Compound	Space group	Case	lab value	Theory	Remark	Result
rhombohedral BAlNAs	R3m, No. 160	-	-	HSE	-	theoretical band gap E_g 0.00 eV
tetragonal GaZrSc₂C	P4/mmm, No. 123	-	-	SCAN+rVV10	-	cell volume per atom 17.8 Å³/atom
tetragonal MoBi₂O₆	I4̄2m, No. 121	-	MoBi2O6 (orthorhombic gamma (Aurivillius), Pca21): band gap 2.64 eV (powder, UV-visible diffuse reflectance)	GGA-PBEsol	-	theoretical band gap E_g 2.79 eV
cubic GaCu₃	Fm3̄m, No. 225	-	-	r2SCAN-L	-	cell volume per atom 12.4 Å³/atom
La2PdCuZn4	Amm2	-	-	r2SCAN+SOC	-	heat of formation -0.47 eV/atom
monoclinic RbC₂N₂Br	C2/m, No. 12	-	-	HSE	-	theoretical band gap E_g 6.69 eV
rhombohedral NiFe₂Te₃	R3̄c, No. 167	-	-	LDA	doubtful: it includes the strain energy of another functional's geometry	excess enthalpy over a mechanical mixture of P63/mmc FeTe and P63/mmc NiTe 5.581 meV/atom
orthorhombic Ni₂W	Immm, No. 71	+1% biaxial strain in the (001) plane	-	HSE	-	minimum optical phonon frequency ω_min at the Γ point (imaginary modes negative) 135.3 1/cm
Be3ZnSe4	P-43m	-	-	GGA-PBEsol	-	⟨ε_∞⟩ 6.411; long-wavelength index of refraction (isotropic average) 2.532; optical anisotropy Δn (n_e − n_o) 0.000
CsKPdGe2	P-6m2	-	-	rev-vdW-DF2	-	bulk modulus K 17 GPa
CdSc2ZrO	P4/mmm	-	-	LDA	-	heat of formation -1.56 eV/atom
trigonal ordered In₀.₇₅Al₀.₂₅P₀.₅As₀.₅	P3m1, No. 156	-1.5% uniaxial strain along [1-100]	-	GFN1-xTB (tight binding)	-	cell volume per atom 25.2 Å³/atom
trigonal AlAsO₄	P3₁21, No. 152	+0.75% biaxial strain in the (0001) plane	unstrained AlAsO4 (P3121): a = 5.028, c = 11.228 Å (diffraction); unstrained AlAsO4 (alarsite, P3121): density 3.32 g/cm³	HSE	-	unit-cell edge length a 5.148 Å; unit-cell parameter c 11.30 Å; ρ 3.187 g/cm3; average nearest-neighbour interatomic distance 1.682 Å; shortest center-to-vertex distance in the Al coordination polyhedron 1.747 Å; longest center-to-vertex distance in the Al coordination polyhedron 1.750 Å
monoclinic CoZr₂Ge	P2₁/m, No. 11	-	-	SevenNet-0 (machine-learned potential)	-	minimum optical phonon frequency ω_min at the Γ point (imaginary modes negative) 81.10 1/cm
rhombohedral ordered GaP₀.₂As₀.₄Sb₀.₄	R3m, No. 160	-	-	WC	doubtful: it includes the strain energy of another functional's geometry	heat of formation -0.21 eV/atom
tetragonal Al₈NiTi₂	P4/mmm, No. 123	-	-	EAM (force field)	-	cell volume per atom 17.2 Å³/atom
triclinic In₃LuO₄F₄	P1, No. 1	-	-	r²SCAN	-	average electron effective mass 0.33 m_e
Rb2LiSbCl6	Fm-3m	on the lattice of Rb2LiAlCl6	-	CAM-B3LYP	-	theoretical band gap E_g 6.43 eV
tetragonal Ru₄FeMnHf₂	I4/mmm, No. 139	-	-	HSE	-	cell volume per atom 15.2 Å³/atom
triclinic InNa₂AsIBr₅	P1, No. 1	-	-	GGA-PBEsol	doubtful	average electron effective mass 0.89 m_e
NbFeNiIn	Imm2	-	-	HSE	-	average DOS within approximately ±0.4 eV of the Fermi level 0.411 states/eV per atom; spin polarization near the Fermi level -36.39 %; largest atomic spin magnetic moment 2.837 μB
rhombohedral YCaB₂O₆	R3̄, No. 148	-	-	BLYP	-	heat of formation -2.95 eV/atom
Na2H2Cl3F	Pm	-	-	GGA-PBEsol	-	average electron effective mass 0.46 m_e
rhombohedral Ga₄In₃P₆As	R3m, No. 160	+1.5% biaxial strain in the (0001) plane	-	HSE	-	theoretical band gap E_g 1.38 eV